| Crystal | Space group | System | Theory | Result | experiment |
|---|---|---|---|---|---|
| CuAgGa2Br8 | C2 | - | MS-PBEl | calculated direct gap E<sub>g</sub>,dir 2.087 eV | - |
| Rb<sub>2</sub>NaAgTiSe<sub>4</sub> | C222, no. 21 | - | HLE17 | calculated direct gap E<sub>g</sub>,dir 1.659 eV | - |
| Hg<sub>2</sub>Zn<sub>4</sub>S<sub>5</sub>Se | R3m, no. 160 | -1% biaxial strain in the (0001) plane | optB88-vdW | calculated direct gap E<sub>g</sub>,dir 0.437 eV | - |
| CsScS2 | P63/mmc | - | LDA | calculated direct gap E<sub>g</sub>,dir 2.333 eV | - |
| K<sub>4</sub>PtP<sub>2</sub>S<sub>8</sub> | P-1, no. 2 | - | EV93 | calculated direct gap E<sub>g</sub>,dir 2.344 eV | - |
| orthorhombic InS | - | - | r2SCAN+D3(BJ) | calculated direct gap E<sub>g</sub>,dir 2.063 eV | smallest direct gap 2.45 eV (single crystal, 290 K, electroreflectance) |
| GaBAs<sub>2</sub> | P-4m2, no. 115 | at 6 GPa | HSE06 | calculated direct gap E<sub>g</sub>,dir 1.299 eV | - |
| AuAlSe2 | R-3m | - | PBEsol | calculated direct gap E<sub>g</sub>,dir 1.494 eV | - |
| AlB<sub>2</sub>P<sub>2</sub>Sb | P3m1, no. 156 | - | sX-LDA | calculated direct gap E<sub>g</sub>,dir 0.926 eV | - |
| Al2B4N5As | R3 | - | HSE06 | calculated direct gap E<sub>g</sub>,dir 4.560 eV | - |
| CsHO | Cmc2<sub>1</sub>, no. 36 | -1.5% biaxial strain in the (001) plane | HSE06 | calculated direct gap E<sub>g</sub>,dir 5.373 eV; strain energy per atom 0.790 meV per atom; avg. in-plane stress (+ = tension) -0.381 GPa | - |
| Sr<sub>2</sub>IrH<sub>5</sub> | I4mm, no. 107 | - | HSE06 | calculated direct gap E<sub>g</sub>,dir 1.252 eV | - |
| YHOSe | P2<sub>1</sub>/m, no. 11 | - | evGW@r2SCAN | calculated direct gap E<sub>g</sub>,dir 4.906 eV | - |
| chalcopyrite CuGaSe<sub>2</sub> | - | at 0.5 GPa | r2SCAN0 | calculated direct gap E<sub>g</sub>,dir 2.260 eV | CuGaSe2 (chalcopyrite, I-42d) at ambient pressure: band gap 1.67 eV (direct) |
| CsAgCl2 | P4/nmm | - | PBEsol0 | calculated direct gap E<sub>g</sub>,dir 4.562 eV | - |
| MgCdSnS<sub>3</sub> | P3m1, no. 156 | - | LDA | calculated direct gap E<sub>g</sub>,dir 1.077 eV | - |
| Cs3RbAs4H4 | P1 | - | DD-RSH-CAM+SOC | calculated direct gap E<sub>g</sub>,dir 2.148 eV | - |
| GaIn<sub>4</sub>As<sub>3</sub>P<sub>2</sub> | R3m, no. 160 | - | HSEsol | calculated direct gap E<sub>g</sub>,dir 0.580 eV; orientationally averaged effective hole mass (harmonic average) 0.117 m_0 | - |
| BaO | P6<sub>3</sub>mc, no. 186 | - | r2SCAN+rVV10 | calculated direct gap E<sub>g</sub>,dir 2.850 eV | BaO (NaCl type, Fm-3m): smallest direct gap 3.98 eV (single crystal, 2 K, direct gap at X point) |
| SrCuAgGeS<sub>3</sub>Se | P1, no. 1 | - | PBEsol | calculated direct gap E<sub>g</sub>,dir 0.739 eV | - |
| PNO | Cc | +3% biaxial strain in the (001) plane | r²SCAN | calculated direct gap E<sub>g</sub>,dir 6.101 eV | - |
| CuCdAlS<sub>3</sub> | Cm, no. 8 | -1% biaxial strain in the (001) plane | HSE06 | calculated direct gap E<sub>g</sub>,dir 1.965 eV; strain energy per atom 1.255 meV per atom; avg. in-plane stress (+ = tension) -0.980 GPa | - |
| tetragonal BaTiO<sub>3</sub> | P4mm, no. 99 | -0.8% biaxial strain in the (110) plane | HISS+SOC | calculated direct gap E<sub>g</sub>,dir 4.368 eV | unstrained BaTiO3 (tetragonal, P4mm): smallest direct gap 3.05 eV (single crystal, 298 K, from k^2 extrapolation, optical absorption edge) |
| ordered Al<sub>0.5</sub>In<sub>0.5</sub>Se | Cm, no. 8 | - | HSE06 | calculated direct gap E<sub>g</sub>,dir 1.740 eV | - |